Calculated properties

beta-gallium(III) oxide; HSEsol (remark: of the electrons alone, at long wavelengths); real part of the refractive index: 1.89; birefringence δ: 0.0352; vs experiment: refractive index = 1.92 (at 589 nm)
Ba4Ge3S9Cl2 (P6_3, no. 173); HSE; lattice constant a: 9.901 Å; c: 12.196 Å; vs experiment: a = 9.82, c = 12.054 Å (hexagonal)
tetrahedrite Cu12Sb4S13; MS2; E_f: -0.16 eV per atom; vs experiment: formation enthalpy = -929 kJ/mol (at 298 K, by electromotive force measurements)
orthorhombic BeSiN2 (Pna21); revPBE; computed bandgap energy: 5.21 eV
VMgLiO4 (Cmcm, no. 63); B3LYP; computed lowest direct bandgap: 5.56 eV; vs experiment: band gap = 3.43 eV (powder, UV-Vis diffuse reflectance)
β-digallium triselenide (Cc, no. 9), geometry optimized with r2SCAN; G0W0@HSE06; computed bandgap energy: 2.65 eV; vs experiment: band gap = 2.04 eV (β, 77 K, indirect, electroabsorption)
LiFePO4 (Pnma); RPBE (remark: in its own antiferromagnetic order); magnetization M: 0.00 μB/atom; vs experiment: saturation moment per atom = 0.6286 μB (orthorhombic olivine, single crystal, in a saturating field, 5 K, pulsed-field magnetization)
Cs2CuCl4 (Pnma); r²SCAN; E_f: -1.66 eV per atom
NiSO4 (Cmcm); vdW-DF2; E_f: -1.18 eV per atom; vs experiment: formation enthalpy = -213 kcal/mol (298 K, dissociation pressure)
monoclinic tungsten dioxide; revTPSS; E_f: -1.86 eV per atom; vs experiment: formation enthalpy = -570 kJ/mol, or -1.97 eV/atom (298 K)
Li2EuGeS4 (I-42m); GGA-PBEsol; spin magnetic moment of Eu: 6.78 μ_B
zinc blende cadmium sulphide; PBE0; lattice constant a: 5.882 Å; vs experiment: a = 5.835 Å (zincblende)
MnPb2O4 (P-42_1c, no. 114); vdW-DF3-opt2 (remark: in its own antiferromagnetic order); magnetization M: 0.00 μB/atom
SnGa4S7 (Pc, no. 7), geometry optimized with r2SCAN; CAM-B3LYP; computed bandgap energy: 5.96 eV; vs experiment: band gap = 3.1 eV (monoclinic)
spinel cadmium chromium sulfide; r2SCAN0; lattice constant a: 10.272 Å; vs experiment: a = 10.21 Å (spinel)
copper (Cu) (Fm-3m, no. 225); SCAN; vL: 5.05 km/s; speed of sound (shear): 2.52 km/s; Debye temperature: 368 K; vs experiment: longitudinal speed of sound = 4759 m/s, or 4.759 km/s (annealed), transverse speed of sound = 2.33 km/s (293 K, ultrasonic), Debye temperature = 310 K (fcc, approximate, temperature dependent)